DFT results

Mg4HgO5 (space group C2/m) | AM05 | volume 11 Å^3/atom
rhombohedral SrAu3 (space group R-3m) | r2SCAN | volume 24 Å^3/atom
trigonal Nb3Si5C8 (space group P3m1), at 4 GPa | PBEsol | volume 12 Å^3/atom
Chevrel-phase Mo3S4 | non-SCC DFTB+LJ (tight binding) (remark: doubtful: it relaxed to a cell whose proportions differ from the given one's by over 8%) | volume 22 Å^3/atom [observed: volume = 18.99 Å³/atom (diffraction)]
orthorhombic K2CdSiTe4 (space group Fmm2) | HSE06 | volume 34 Å^3/atom
B2 MgY (space group Pm-3m) | PBEsol | volume 27 Å^3/atom [observed: volume = 27.20 Å³/atom (diffraction)]
orthorhombic Ti2Co3NiAl10 (space group Amm2), uniaxial [010] strain of +0.8% | MACE-MPA-0 (machine-learned potential) | volume 14 Å^3/atom
orthorhombic RuCoCu2Al2 (space group Fmm2) | HSE06 | volume 13 Å^3/atom
Ag2Al3 (space group I4/mmm) | r2SCAN | volume 17 Å^3/atom
monoclinic Ti2MnPt2CoAl2 (space group C2) | PBEsol (remark: not the ground state) | volume 14 Å^3/atom
cubic NpPt2 (space group Fd-3m) | HSE06 | volume 19 Å^3/atom
orthorhombic SbNS2Cl6 (space group Immm), at 4 GPa | PET-OMat-S+D3(BJ) (machine-learned potential) | volume 22 Å^3/atom [observed: SbNS2Cl6 (Immm) at ambient pressure: volume = 26.22 Å³/atom (diffraction)]
triclinic Cu2InAlS2Se2 (space group P1), at 3 GPa | HSE06 | volume 21 Å^3/atom
hexagonal CaCuAs (space group P-62m) | rMS-RPBEl | volume 19 Å^3/atom
rhombohedral V6Ru7 (space group R-3m), uniaxial [0001] strain of -0.75% | PET-OMat-S (machine-learned potential) | volume 14 Å^3/atom
tetragonal Li2O (space group P42/mnm) | PBEsol | volume 9 Å^3/atom [observed: Li2O (Fm-3m): volume = 8.18 Å³/atom (diffraction)]